DFT results

[r2SCAN+rVV10] lithium metagermanate (Cmc2₁): atomisation energy per atom = 4.80 eV per atom
[DFT (PBE)] In₂Zn₂S₅ (R3m): a-axis lattice constant = 3.921 Å, lattice parameter c = 46.377 Å [measured: a = 3.85, c = 46.27 Å (diffraction)]